Simulation summary

Rh2S3 (space group Pbcn), (010) surface, 11.9 Å film by HISS → theoretical band gap 0.95 eV [observed: bulk Rh2S3 (Pbcn): band gap 0.8 eV (300 K, thermal activation)]